First-principles data

GGA-PBE run on SrZrO3 in Amm2 finished: E_f = -3.26 eV per atom; vs measured: SrZrO3 (orthorhombic perovskite, Pnma): formation enthalpy -1768 kJ/mol (powder, 298.15 K, emf third-law analysis combined with binary oxide data)
PET-OMat-S (machine-learned potential) run on ordered W0.5Mo0.5O3 in P4/mmm, #123 (remark: without LO-TO splitting) finished: maximum zone-center phonon frequency (no LO-TO splitting) = 948 cm⁻¹
PET-OMat-S (machine-learned potential) run on Zr2FeAu3 in R-3m finished: lowest zone-center optical phonon frequency (negative if imaginary) = -51.05 cm⁻¹
GGA-PBE run on Fe3NiB2 in Fmm2, #42 finished: DOS within ~0.2 eV of EF = 0.585 states/eV per atom, electron spin polarization in an energy window around EF = -13.19 %, highest spin moment of any atom = 2.165 Bohr magnetons
MACE-MPA-0 (machine-learned potential) run on PtCoAl4 in P4/mmm (remark: without LO-TO splitting) finished: maximum zone-center phonon frequency (no LO-TO splitting) = 374 cm⁻¹
GGA-PBEsol run on KCoF3 in P4/mmm, +1.6% uniaxial strain along [110] finished: magnetic moment = 0.00 Bohr magnetons per atom
MACE-MPA-0 (machine-learned potential) run on B2CSe in P3m1, #156 (remark: doubtful: it includes the strain energy of another functional's geometry) finished: E_f = 0.22 eV per atom
DFT-LDA run on CuGaO2 in I4mm, at 16 GPa (remark: doubtful: the average over energy may be far from the value at the Fermi level itself, and can even change the other way) finished: DOS within ~0.2 eV of EF = 0.234 states/eV per atom
r²SCAN run on Si-III, at 1.5 GPa finished: volume = 18.0 A^3/atom; vs measured: Si (Ia-3) at ambient pressure: volume 18.26 Å³/atom (diffraction)
PET-OMat-S (machine-learned potential) run on Ir4GeSi3 in R3 finished: B0 = 227 GPa
GGA-PBEsol run on Sr2TiSnO6 in P4/mmm, #123, under uniaxial strain of -0.5% in the [100] direction finished: volume = 12.6 A^3/atom
GGA-PBEsol run on ZrNCl, 2D form, -1.5% in-plane uniaxial strain perpendicular to the shortest lattice vector finished: strain energy per atom = 1.800 meV/atom, uniaxial stress as force per unit width (positive for tension) = -1.924 N/m
r²SCAN+rVV10 run on Sn3Pb3C4Ge2 in P3m1, #156 finished: volume = 21.2 A^3/atom
GGA-PBE run on LuGa3 in Pm-3m, #221 finished: DOS within ~0.2 eV of EF = 0.381 states/eV per atom, mean Fermi speed = 8.024 10⁵ m/s, G_VRH = 37.41 GPa, Young's modulus E in the Hill approximation = 94.95 GPa, elastic stiffness coefficient c11 = 117.0 GPa, elastic stiffness coefficient c12 = 44.27 GPa
PBE+D3(BJ) run on SiC in P3m1, -1.5% biaxial strain in the (10-10) plane finished: calculated lowest direct bandgap = 2.977 eV; vs measured: unstrained SiC (cubic, F-43m): smallest direct gap 6.0 eV (300 K)
GGA-PBEsol run on RuNiGaAl in P4mm, #99, -3% isotropic strain within the (001) plane finished: cell parameter a = 2.897 Å, c-axis length = 5.824 Å, ρ = 8.713 g/cm^3, mean nearest-neighbor separation = 2.499 Å, shortest Ni nearest-neighbour distance = 2.485 Å, longest Ni–neighbour distance in the first coordination sphere = 2.912 Å
PET-OMAD-S (machine-learned potential) run on Ni6Al7In2 in R3, #146, uniaxial strain ∥ [1-100]: +2.4%, transverse dimensions constant finished: strain energy per atom = 5.376 meV/atom, uniaxial tensile stress (negative in compression) = 4.906 GPa
PET-MAD-S 1.6 (machine-learned potential) run on ordered AlP0.5As0.5 in R3m, #160, +0.5% isotropic strain within the (0001) plane finished: strain energy per atom = 0.602 meV/atom, direction-averaged in-plane stress σip (positive for tension) = 0.849 GPa
GGA-PBE run on NiCu in I41/amd, +2.25% biaxial strain in the (001) plane, other dimensions held finished: electronic DOS g(EF) = 1.107 states/eV per atom, mean Fermi speed = 1.865 10⁵ m/s
GGA-PBE run on Hf2TiC3 in P-3m1, +1.5% biaxial strain in the (0001) plane finished: cell parameter a = 3.274 Å, c-axis length = 7.800 Å, ρ = 10.11 g/cm^3, mean nearest-neighbor separation = 2.282 Å, shortest Ti nearest-neighbour distance = 2.248 Å, longest Ti–neighbour distance in the first coordination sphere = 2.248 Å
HSE run on Ti3SiO8 in Cmmm, #65 finished: calculated lowest direct bandgap = 3.157 eV
GFN1-xTB (tight binding) run on Ga4P2AsSb in Cm, #8 finished: G_VRH = 31.21 GPa, Young's modulus E in the Hill approximation = 80.23 GPa
GGA-PBE run on Sn2GeSi in R3m, +1.2% biaxial strain in the (0001) plane finished: εzz (z normal to the (0001) plane) = -0.583 %
MACE-MPA-0 (machine-learned potential) run on Sr2HfSnO6 in C2/m, +1% biaxial strain in the (001) plane finished: strain energy per atom = 2.320 meV/atom, direction-averaged in-plane stress σip (positive for tension) = 2.681 GPa